Calculated properties

r2SCAN+rVV10 predicts that cubic cadmium(II) fluoride has a K0 of 118 GPa. When it is measured, the bulk modulus is 105.4 GPa (fluorite, 295 K, adiabatic, ultrasonic pulse).
PBEsol predicts that zinc-blende boron phosphide in F4̄3m ([110]–[001] shear strain: +3.38%) has a K0 of 169 GPa. In experiments on unstrained BP (F-43m), the bulk modulus is 169 GPa.
PBEsol gives Hf₂ZrTiN₄ in P4mm a K0 of 276 GPa.
PBEsol gives In₂GaP₂As in I4̄m2 a K0 of 67 GPa.
PBEsol predicts that tantalum diphosphide (TaP₂) in C2/m has a K0 of 177 GPa.
r2SCAN gives β-brass (ZnCu) in Pm-3m a K0 of 135 GPa. When it is measured, the bulk modulus is 116 GPa.
PET-OMAD-S (machine-learned potential) predicts that InGa₂AlP₄ in P4̄m2 has a K0 of 75 GPa.
PBEsol gives fluorite-type strontium chloride in Fm3̄m a K0 of 38 GPa. As measured, it has a bulk modulus of 33.5 GPa (fluorite, 300 K, adiabatic, from single-crystal constants, pulse ultrasonic elastic constants).
PET-OMAD-S (machine-learned potential) gives WGeSi in I4mm a K0 of 200 GPa.
PBEsol predicts that potassium sulphide (K₂S) in Fm3̄m (pressure: 2 GPa) has a K0 of 29 GPa.
PBEsol predicts that CaPd2Ge2 in I4/mmm has a K0 of 99 GPa.
PBEsol gives D022 titanium trialuminide a K0 of 112 GPa. Experiment gives TiAl3 (I4/mmm) a bulk modulus of 105.6 GPa (tI8, polycrystal, average of single-crystal constants).
PET-OMAD-S (machine-learned potential) predicts that Ga₂PN in P4̄m2 has a K0 of 114 GPa.
PBEsol gives CoOs3Al4 in Im-3m a K0 of 237 GPa.
LDA gives α-alane (AlH₃) (pressure: 6 GPa) a K0 of 69 GPa. As measured, AlH3 (R-3c) at ambient pressure has a bulk modulus of 47.9 GPa (298 K, DAC XRD compression).
PBEsol gives 2H-silicon carbide a K0 of 223 GPa. In the lab, SiC (β, F-43m) shows a bulk modulus of 220 GPa.
PBEsol gives AgCuGe₂ in P3̄m1 a K0 of 94 GPa.
PBEsol predicts that MoP in P-6m2 (at 8 GPa) has a K0 of 272 GPa. When MoP (WC-type hexagonal, P-6m2) is measured, the bulk modulus is 213 GPa (powder, 300 K, high-pressure synchrotron XRD).
PBEsol gives ordered Mg₀.₅Zn₀.₅Se in R3̄m a K0 of 73 GPa.
PBEsol predicts that aluminum antimonide (AlSb) (biaxially strained by +1.5% in the (110) plane) has a K0 of 49 GPa. When unstrained AlSb (zincblende, F-43m) is measured, the bulk modulus is 58.2 GPa.
PET-OMat-S+D3(BJ) (machine-learned potential) gives BaPb₂P₂ in P3̄m1 a K0 of 38 GPa.
PBE gives ScYN₂ in R3m a K0 of 124 GPa.
PBEsol gives Al2BP3 in P3m1 a K0 of 98 GPa.
PBEsol gives GaYN₂ in P4̄m2 a K0 of 137 GPa.